{"formula": "Cs5Au3O2", "sg": "Pbam", "xc": "r²SCAN+rVV10", "volume [Å³/atom]": 33.0}
{"formula": "Si3H3OBr7·H2O", "sg": "P1", "xc": "r²SCAN+D4", "volume [Å³/atom]": 24.1}
{"formula": "Cu4NiS4", "sg": "I4/m", "xc": "r2SCAN meta-GGA", "magnetic moment [μB/atom]": 0.00}
{"formula": "HgTi2OTe2", "sg": "P4/mmm", "xc": "r2SCAN meta-GGA", "magnetic moment [μB/atom]": 0.00}
{"formula": "Cs2NaLuF6", "sg": "Fm-3m", "xc": "r²SCAN0", "computed least direct gap [eV]": 10.33, "density [g/cm³]": 5.37, "energy above competing phases [meV/atom]": -28}
{"formula": "GaCrS3", "sg": "Pnma", "xc": "DFT (PBE)", "magnetic moment [μB/atom]": 0.00}
{"formula": "Ra2ReTcO6", "sg": "Fm-3m", "xc": "r2SCAN meta-GGA", "formation energy [eV/atom]": -2.25}
{"formula": "KOH·4H2O", "sg": "P1", "case": "no spin", "xc": "r²SCAN+rVV10", "volume [Å³/atom]": 8.2, "lab value": "KH9O5 (P21/c): volume = 9.34 Å³/atom (diffraction)"}